Formula	Symmetry	Functional	Result	experiment
ZrPd3	#139	PBEsol	volume 15.8 Å³/atom	ZrPd3 (P63/mmc): volume = 15.74 Å³/atom (diffraction)
bcc molybdenum	-	SevenNet-0 (machine-learned potential)	shear modulus (Hill average) 15.98 GPa; Young's modulus (Hill average) 46.95 GPa; elastic constant C11 321.0 GPa; elastic constant C12 217.3 GPa; elastic constant C44 5.20 GPa; Poisson's ratio (Hill average) 0.469	shear modulus = 125 GPa (polycrystal, 293 K), Young's modulus = 324 GPa (bcc), C11 = 441.6 GPa (single crystal), C12 = 172 GPa (bcc, single crystal, 300 K, adiabatic), C44 = 109 GPa (bcc, single crystal), Poisson's ratio = 0.321 (bcc, 293 K)